Calculated properties

Formula, Symmetry, Case, Functional, Remark, Result, measured
cubic strontium lutetium oxide, #227, -, DFT-r2SCAN, -, E_f -3.59 eV/atom, -
CsFeTiO4, F-43m, -, r²SCAN+U+rVV10, -, E_f -2.38 eV/atom, -
tetragonal iron trigallide, #136, -, DFT-r2SCAN, -, current spin polarization along the optimal direction 0.0 %; maximal altermagnetic spin-splitting energy 0.00 eV; average AM spin splitting 0.000 eV, -
hexagonal Zr-Ni-Au-Al compound Zr3Ni2AuAl3, #189, -, DFT-r2SCAN, -, shear elastic modulus 69 GPa; tensile modulus 178 GPa, -
orthorhombic B2AsP, #33, -, DFT-r2SCAN, -, theoretical Eg 1.33 eV, -
TlBa2O3Br, P4/nmm, -, G0W0 with spin-orbit coupling, -, theoretical Eg 1.13 eV, -
orthorhombic Gd-Ni-Al compound Gd2Ni2Al, #71, -, DFT-r2SCAN, -, E_f -0.47 eV/atom, -
SmTiO3Cl, C2/m, -, DFT-r2SCAN, 4f levels left out, theoretical Eg 3.77 eV, -
orthorhombic calcium cadmium oxide CaCdO2, #65, -, DFT-HSE06, -, theoretical Eg 2.26 eV, "Cd0.5Ca0.5O (alloy, Fm-3m): optical gap 2.83 eV"
hexagonal ZrP, P63/mmc, -, DFT-r2SCAN, -, shear elastic modulus 86 GPa; tensile modulus 215 GPa, -
monoclinic CoCl2·2H2O, #12, -, DFT-r2SCAN, -, largest atomic magnetic moment 2.52 μ_B; μ_0M_s 0.00 T; energy of the lowest non-ferromagnetic order relative to the ferromagnetic state -3 meV per magnetic atom, "ordered moment 3.3 μB (for Co, roughly, in a ferrimagnetic phase that a magnetic field induces, by neutron diffraction, on a single crystal), saturation moment per atom 0.3333 μB (in a saturating field, 4 K, magnetization)"
Mg3Mn4Fe9As8, P4mm, -, DFT-r2SCAN, -, D_calc 6.37 g/cm³; energy above the convex hull of competing phases 41 meV per atom; cohesive energy (E_coh) 3.75 eV/atom; electronic density of states at the Fermi level N(EF) 0.29 per eV per atom, -
rhombohedral magnesium cadmium sulfide Mg4CdS5, #166, -, HSEsol, -, net spin moment 0.00 μ_B/atom, -
AgCu2TaSe4, P-42m, -, DFT-HSE06, -, theoretical Eg 2.32 eV, -
monoclinic iron palladium fluoride FePdF5, #14, -, DFT-HSE06, -, theoretical Eg 4.03 eV, -
monoclinic mercury gold bromide HgAuBr3, #9, -, r²SCAN+rVV10, -, shear elastic modulus 5 GPa; tensile modulus 13 GPa, -
tetragonal beryllium tetrafluoroborate, #81, -, DFT-r2SCAN, -, volume 11.8 Å^3/atom, -
hexagonal Yb-Pd-Al compound YbPd2Al3, #191, -, DFT-PBE, -, volume 18.0 Å^3/atom, "volume 17.49 Å³/atom (90 K, diffraction)"
orthorhombic MnSI, #59, transition: Curie, "r²SCAN linear response, mean field", -, MFA Curie temperature from linear-response Jij 564 K, -
Cs2TeO3, P321, -, DFT-r2SCAN, -, volume 26.6 Å^3/atom, -
TaBe2C2, P-3m1, -, DFT-r2SCAN, -, D_calc 8.66 g/cm³; energy above the convex hull of competing phases 62 meV per atom; cohesive energy (E_coh) 6.54 eV/atom; electronic density of states at the Fermi level N(EF) 0.19 per eV per atom, -
cubic cesium protactinium oxide CsPaO3, #221, -, DFT-HSE06, -, theoretical Eg 4.80 eV, -
orthorhombic vanadium diarsenide, #71, -, r²SCAN+rVV10, -, D_calc 6.89 g/cm³; energy above the convex hull of competing phases 99 meV per atom; cohesive energy (E_coh) 4.05 eV/atom; electronic density of states at the Fermi level N(EF) 0.16 per eV per atom, -
hexagonal scandium copper germanide Sc3Cu4Ge2, #189, NM calculation, DFT-r2SCAN, -, bulk elastic modulus 114 GPa, -
monoclinic lithium manganese iron oxide LiMnFe4O8, #12, -, PBE+U, -, theoretical Eg (direct) 1.34 eV, -
NiSbS, P213, -, DFT-r2SCAN, -, volume 17.4 Å^3/atom, volume 17.41 Å³/atom (diffraction)
CsAlGe3O8, P-3m1, -, r²SCAN+rVV10, -, net spin moment 0.00 μ_B/atom, -
orthorhombic vanadium oxyhydroxide, #19, -, r²SCAN+rVV10, -, volume 8.1 Å^3/atom, -
Mn2TiBr6, P-31m, -, r²SCAN+U+rVV10, -, E_f -1.33 eV/atom, -
orthorhombic lutetium arsenate, #63, -, DFT-PBE, -, D_calc 6.65 g/cm³; energy above the convex hull of competing phases 66 meV per atom; cohesive energy (E_coh) 5.53 eV/atom, -
cubic Zr-Ti-Co compound ZrTiCo2, #225, NM calculation, DFT-r2SCAN, -, bulk elastic modulus 170 GPa, -
monoclinic double perovskite Sr2InNbO6, -, -, r²SCANh, -, E_f -2.91 eV/atom, -